Computed values

Crystal & Symmetry & System & experimental value & Method & Result \\
\hline
CaCrO4 & I41/amd & - & - & a calculation of effective masses (r2SCAN on HSE06's structure, without spin-orbit coupling) & distance from the electrons' edge to the other spin's 0.00 eV; electrons' distance to the next band at their edge 0.40 eV; holes' least distance to the next band, among the states near their edge 0.06 eV; hole mass in the lightest direction 4.09 mₑ; hole mass in the heaviest direction 10.29 mₑ; distance from the holes' edge to the other spin's 0.00 eV \\
RhPd4 & I4/m & - & - & r2SCAN & formation energy 0.04 eV per atom \\
quaternary Heusler TiFeCoAl & - & - & - & HSE06 & theoretical least direct gap 1.45 eV \\
2H-tungsten diselenide & - & - & thermal conductivity = 40 W/(m K) (in the basal plane, 295 K, time-domain thermoreflectance), thermal conductivity = 2.45 W/(m K) (along c, 295 K, time-domain thermoreflectance) & r2SCAN+D4 & lattice thermal conductivity along a at 300 K by the Boltzmann equation in r2SCAN 56.72 W/(m K); lattice thermal conductivity along b at 300 K by the Boltzmann equation in r2SCAN 56.72 W/(m K); lattice thermal conductivity along c at 300 K by the Boltzmann equation in r2SCAN 2.20 W/(m K); share of the heat-carrying phonons' scattering that is by four-phonon collisions at 300 K by the Boltzmann equation in r2SCAN 3.0 %; free path beyond which half of the heat is carried at 300 K by the Boltzmann equation in r2SCAN 147.4 nm; mean lattice thermal conductivity with one isotope of each element at 300 K by the Boltzmann equation in r2SCAN 41.42 W/(m K) \\
RbAu3In4 & P4/mmm & - & - & the bands' velocities (r2SCAN, with PBEsol's spin-orbit correction) & plasma energy in r2SCAN, with any correction for spin-orbit coupling 4.96 eV \\
Gd6WO12 & R-3 & - & - & HSE06 & theoretical least direct gap 4.46 eV \\
Y4As3 & R-3m & (0001) surface plane & - & r2SCAN+rVV10 & surface energy 1.07 J/m² \\
filled beta-Mn-type Mo3Pt2N & - & - & - & r2SCAN & width of the hyperbolic range of photon energy 0.00 eV; chroma C* 2; lightness L* 84.3; redness a* -2; yellowness b* 1; least plasma energy over polarisations 1.22 eV \\
Sc2SbTe & P6_3/mmc & - & - & the bands' velocities (r2SCAN, with PBEsol's spin-orbit correction) & plasma energy in r2SCAN 3.18 eV \\
CsAu2In2 & I4/mmm & - & - & r2SCAN & density 8.86 g/cm³; energy above competing phases 87 meV/atom; cohesive energy 2.74 eV/atom; states at Fermi level 0.53 per eV per atom \\
Mn3Fe5 & Cmmm & - & - & r2SCAN & shear modulus 59 GPa; Young's modulus 151 GPa \\
strontium orthostannate & Pbam & - & Sr2SnO4 (Cmce): optical gap = 4.6 eV (roughly, at an unstated temperature, by optical absorption) & HSE06 & theoretical band gap 4.14 eV \\